Calculated properties

AcBiO2Se (Cm) by r2SCAN meta-GGA → electronic permittivity 6.91, lowest optical vibration at Γ 41 cm⁻¹, highest vibration at Γ, with the longitudinal shift 527 cm⁻¹, mean frequency of the polar vibrations 51 cm⁻¹
NaGeBr3 (R3c) by r2SCAN meta-GGA → electronic permittivity 3.80
Pb3Sb2Te2S4 (R-3m) by r2SCAN meta-GGA → electronic permittivity 17.82
SrLa2Sc2O7 (I4/mmm) by r2SCAN meta-GGA → electronic permittivity 4.37, lowest optical vibration -4 cm⁻¹, highest vibration at Γ, with the longitudinal shift 745 cm⁻¹
ThCu2P2 (P-3m1) by r2SCAN meta-GGA → electronic permittivity 20.87, lowest optical vibration at Γ 85 cm⁻¹, highest vibration at Γ, with the longitudinal shift 336 cm⁻¹, polar coupling factor 1/ε∞ − 1/ε0 0.0143
LuAgSe2 (I4_1md) by r2SCAN meta-GGA → electronic permittivity 8.17
Sr3In2P4 (Pnnm) by r2SCAN meta-GGA → electronic permittivity 8.41, lowest optical vibration at Γ 41 cm⁻¹, highest vibration at Γ, with the longitudinal shift 327 cm⁻¹, mean frequency of the polar vibrations 138 cm⁻¹
rhombohedral BiI3 (R-3) by r2SCAN meta-GGA → electronic permittivity 6.01; vs observed: electronic permittivity 6.4 (along c)
K2HgO2 (I4/mmm) by HSE06 hybrid DFT → electronic permittivity 2.80, lowest optical vibration at Γ 86 cm⁻¹, highest vibration at Γ, with the longitudinal shift 706 cm⁻¹
Al2HfO5 (P2/m) by r2SCAN meta-GGA → electronic permittivity 2.97, lowest optical vibration at Γ 132 cm⁻¹, highest vibration at Γ, with the longitudinal shift 1193 cm⁻¹
Nd2Ti3O9 (C2/m) by GGA-PBEsol → electronic permittivity 6.09, lowest optical vibration at Γ 55 cm⁻¹, highest vibration at Γ, with the longitudinal shift 1012 cm⁻¹, mean frequency of the polar vibrations 155 cm⁻¹
TlBaI3 (P4/nmm) by r2SCAN meta-GGA → electronic permittivity 4.38